Task: estimate the PBEsol+D3 result for a Se substitutional on Br in a sheet of CdBrI (biaxial ε∥ = -0.8%, doping level 1 in 12) (remark: doubtful).
Answer: E_vac − EF 6.55 eV

Q: What does PBEsol give for a neutral S vacancy defect in rhombohedral GeS (space group R3m, No. 160) (32-atom host supercell)?
A: The calculated largest eigenvalue gap in the neighborhood of the Fermi level is 0.254 eV and the calculated energy of the lowest unoccupied state relative to the highest occupied state is 0.254 eV.
When undoped GeS (Pnma) is measured, the band gap is 1.59 eV (single crystal, room-temperature absorption).

Q: What does HSE06@PBE give for the (100) surface plane of orthorhombic ordered Mg₀.₅Zn₀.₅F₂ (space group Cmmm, No. 65) (6.5 Å slab)?
A: The ionization energy is 11.06 eV.

Q: What does SevenNet-l3i5 (machine-learned potential) give for triclinic HfSnGe₂O₈ (space group P-1, No. 2)?
A: The GH is 102.0 GPa, the polycrystalline Young's modulus (Hill) is 260.3 GPa, the highest Gamma-point phonon wavenumber of the calculated cell is 766.6 cm-1, the E_mix (ref. HfSn₃O₈ and HfGe₃O₈, both C2/m) is 8.553 meV/atom, the VRH Poisson's ratio is 0.277 and the aggregate compressional wave velocity VP is 6.834 km s⁻¹.